Within HSE06+D3(BJ), 2H-TaS2 (P63/mmc) is found to have an E<sub>f</sub> of -1.28 eV atom⁻¹. When it is measured, the formation enthalpy is -354 kJ/mol (powder, Kubaschewski's thermochemical tables).
NbIr<sub>2</sub>Al (Fm-3m) was studied in SOGGA, where its E<sub>f</sub> equals -0.48 eV atom⁻¹.
Fe<sub>3</sub>Co (Immm) was studied in N12 (remark: doubtful: it includes the strain energy of another functional's geometry), where its E<sub>f</sub> equals 0.00 eV atom⁻¹.
Pu<sub>2</sub>Co (P-62m) was studied in r2SCAN meta-GGA (remark: doubtful: it relaxed to a cell whose proportions differ from the given one's by over 8%), where its E<sub>f</sub> equals -0.02 eV atom⁻¹.
Within PET-OMat-S (machine-learned potential), Sc3Rh4Zn (R-3m) is found to have an E<sub>f</sub> of -0.89 eV atom⁻¹.
Within MACE-MPA-0+D3(BJ) (machine-learned potential), HfZrTiSiO<sub>8</sub> (I-4) is found to have an E<sub>f</sub> of -3.39 eV atom⁻¹.
Within r2SCAN meta-GGA, CaRuN3 (Cmcm) (remark: doubtful) is found to have an E<sub>f</sub> of -0.28 eV atom⁻¹.
Within SOGGA11, Sr<sub>2</sub>ZnPBi (Cmc2<sub>1</sub>) is found to have an E<sub>f</sub> of -0.90 eV atom⁻¹.
KNa<sub>2</sub>Au<sub>3</sub>AsP (Cm) (Cm order) was studied in r2SCAN meta-GGA (remark: doubtful: it includes the strain energy of another functional's geometry), where its E<sub>f</sub> equals -0.51 eV atom⁻¹.
RuPd3Ir2Si3 (Amm2) was studied in LAK (remark: doubtful: it includes the strain energy of another functional's geometry), where its E<sub>f</sub> equals -0.46 eV atom⁻¹.
Mo<sub>3</sub>GaC<sub>2</sub> (P6<sub>3</sub>/mmc) was studied in DFT (PBEsol), where its E<sub>f</sub> equals -0.10 eV atom⁻¹.
Y<sub>4</sub>OTe<sub>5</sub> (C2/m) was studied in r2SCAN meta-GGA (remark: doubtful: it relaxed to a cell whose proportions differ from the given one's by over 8%), where its E<sub>f</sub> equals -1.75 eV atom⁻¹.